Computed values

MEAM (force field) gives Mn5CoNi in R3m (-1% biaxial strain in the (0001) plane) an average volume per atom of 11.9 A^3/atom. PBEsol predicts that IrPt5 in C2/m (at 12 GPa) has an average volume per atom of 14.3 A^3/atom. MS-PBEl predicts that hexagonal Cu2Ag intermetallic in P6_3/mmc has an average volume per atom of 13.7 A^3/atom. r2SCAN gives tetragonal gold germanide (Au3Ge) in I4/mmm an average volume per atom of 17.7 A^3/atom. r2SCAN predicts that tetragonal cobalt platinum nickel silicide (CoPt2Ni3Si6) in P4mm (+0.5% axial strain in the [110] direction) has an average volume per atom of 12.5 A^3/atom. r2SCAN predicts that rhombohedral cadmium hafnium fluoride (CdHfF6) in R-3 (at 6 GPa) has an average volume per atom of 13.2 A^3/atom. r2SCAN predicts that Mn4HgGaC2 in P-6m2 (spins ferromagnetic) (remark: doubtful) has an average volume per atom of 12.2 A^3/atom. r2SCAN+rVV10 gives rhombohedral nickel selenide (Ni2Se3) in R-3m (at 4.5 GPa) an average volume per atom of 16.3 A^3/atom. r2SCAN+rVV10 predicts that trigonal zirconium tin platinum sulfide (ZrSn2PtS8) in P3m1 has an average volume per atom of 21.8 A^3/atom. In the lab, Fe3Sn (P63/mmc) shows a volume of 13.98 Å³/atom (diffraction). HSE06 predicts that Fe3Sn in P63/mmc (remark: doubtful) has an average volume per atom of 14.8 A^3/atom. r2SCAN gives trigonal Y3NiCd2 intermetallic in P-3m1 an average volume per atom of 23.7 A^3/atom. When unstrained Ti3Ga (P63/mmc) is measured, the volume is 16.54 Å³/atom (diffraction). PBEsol predicts that tetragonal Ti3Ga intermetallic in I4/mmm (+1% equibiaxial strain in (001)) has an average volume per atom of 15.9 A^3/atom. rVV10 gives alpha-oxygen (O) (at 1.5 GPa) an average volume per atom of 14.6 A^3/atom. PBEsol gives HfZn3AlGa2 in P1 an average volume per atom of 17.5 A^3/atom. r2SCAN predicts that tetragonal URhGa5 intermetallic in P4/mmm (+0.8% axial strain in the [100] direction) has an average volume per atom of 17.7 A^3/atom. vdW-DF3-opt2 predicts that tetragonal strontium tungsten oxide (Sr2WO4) in I4/mmm (+1% equibiaxial strain in (100)) has an average volume per atom of 14.3 A^3/atom. r2SCAN predicts that trigonal silver copper chloride (AgCuCl6) in P312 has an average volume per atom of 21.3 A^3/atom. r2SCAN gives ZnBe4S2Se3 in I-4m2 an average volume per atom of 17.1 A^3/atom. MACE-MPA-0 (machine-learned potential) gives hexagonal Ru3Ni intermetallic in P6_3/mmc (at 8 GPa) an average volume per atom of 12.8 A^3/atom. PBEsol predicts that orthorhombic Co3PtCu3 intermetallic in Imm2 has an average volume per atom of 11.6 A^3/atom. r2SCAN gives orthorhombic Si3C2Ge in C222 (at 3 GPa) an average volume per atom of 13.1 A^3/atom. PBEsol predicts that monoclinic HfTiCSi in Pm has an average volume per atom of 13.8 A^3/atom. r2SCAN gives Cs6OSe2 in P-3m1 (at 0.5 GPa) an average volume per atom of 37.8 A^3/atom. As measured, C5H8N4O4 (Cc) at ambient pressure has a volume of 9.37 Å³/atom (100 K, diffraction). rVV10 predicts that monoclinic C5H8N4O4 in Cc (at 2 GPa) has an average volume per atom of 8.5 A^3/atom.